Q: What does DFT-PBEsol give for CaPd5 in P6/mmm?
A: The volume is 17.5 Å³/atom.
Measurements on CaPd5 (P6/mmm) find a volume of 16.15 Å³/atom (diffraction).